With BLYP, we obtain for the Fe-Co-Pt compound Fe4CoPt5 [P4/mmm, tetragonal] (ε_[100] = -2.25%, uniaxial) a calculated energy gap of 0.0 eV. Calculations on a 2D slab of Mg2Cd2I5Cl3 with HSE06 yield a calculated energy gap of 3.2 eV. With HSE06, we obtain for Cd5ZnO6 [P-3m1] (at 10 GPa) (remark: doubtful: the step to a band edge, which was taken from another method's bands, may not hold here) a calculated energy gap of 1.2 eV. In experiments on Cd5ZnO6 (alloy, Fm-3m), the band gap is 1.09 eV (film, ARPES). With r²SCAN, we obtain for Sc2ZrAs2Se2 [Pmmm, orthorhombic] (+2% (001) biaxial strain) a calculated energy gap of 0.0 eV. Calculations on cesium lithium silver chloride (Cs2LiAgCl4) [P4mm, tetragonal] with PW91 yield a calculated energy gap of 2.9 eV. With HSEsol, we obtain for CdHgSeTe [R3m, rhombohedral] a calculated energy gap of 0.2 eV. With PBE0+D3(BJ), we obtain for magnesium hydride (MgH2) [Imma, orthorhombic] (initial space group C2/m) a calculated energy gap of 4.8 eV. Calculations on barium zirconium titanium oxide (Ba3ZrTi2O9) [Pmm2, orthorhombic] (under uniaxial strain of +2% in the [001] direction, other dimensions fixed) with HSE06 yield a calculated energy gap of 3.6 eV. Calculations on Si3Sn [Fm-3m, cubic] with PBE yield a calculated energy gap of 0.0 eV. With rev-vdW-DF2, we obtain for strontium titanium niobium oxide (Sr2TiNbO6) [P4/mmm, tetragonal] (-3% (001) biaxial strain) a calculated energy gap of 0.0 eV. With LDA, we obtain for cobalt platinum nickel silicide (CoPt2NiSi4) [Pm, monoclinic] a calculated energy gap of 0.0 eV. With HSE06@PBE, we obtain for gallium indium oxide (GaInO3) [R3c, rhombohedral] a calculated energy gap of 3.3 eV. As measured, GaInO3 (β-Ga2O3 type, C2/m) has a band gap of 3.3 eV (approximate).